Simulation summary

compound; space group; system; functional; remark; result; lab value
Mg2Zn2SSeTe2; Pm, no. 6; -; AM05; -; conduction-band effective mass 0.16 m0; -
BaSrTe4O12; Amm2; -; PBEsol+D3; -; calculated bandgap energy 1.97 eV; -
α-lanthanum dicarbide; -; (110) face, 8.4 Å film; DFT (PBE); -; "⟨dNN⟩ 1.746 Å; height difference between the highest and lowest nuclei in the film 5.690 Å; shortest nearest-neighbor distance 1.288 Å"; -
NaCl-type aluminum arsenide; -; (001) face, 13.1 Å film; MS2; -; electron work function 4.78 eV; -
LiRuIn2; Fm-3m, no. 225; -; DFT (PBEsol); -; a-axis length 6.426 Å; a = 6.439 Å (diffraction)
MgGeSi2O6; R3, no. 146; freestanding sheet, 1 layer; MS2; doubtful; electron affinity (EA) 0.77 eV; -
Nb2W2S5TeSe2; Pm, no. 6; -; r2SCAN+D3(BJ); -; formation energy -0.92 eV/atom; -
Mg2Cd2Zn2SO5; Cm, no. 8; -; SevenNet-l3i5 (machine-learned potential); -; bulk modulus 93 GPa; -
body-centered tetragonal indium; -; (001) face, 11.4 Å film; PET-MAD-S 1.6 (machine-learned potential); -; surface energy per unit area 0.43 J/m^2; In (I4/mmm): mean surface energy 0.63 J/m² (generally measured just below the melting point)
PdCd3; Pm-3m, no. 221; Fe at the Pd position, 1 in 8; RPBE; doubtful: it includes the strain energy of another functional's geometry; substitutional energy 2.06 eV; -
TaNb3PN3; Pm; -; revTPSS; doubtful: it includes the strain energy of another functional's geometry; enthalpy of mixing ΔH_mix from the Pmm2 end members TaNb3N4 and TaNb3P4 206.6 meV atom⁻¹; -
LuCuNI; P3m1, no. 156; (11-20) face, 3.7 Å film; PBE+D3(BJ); -; VBM depth below vacuum 4.05 eV; -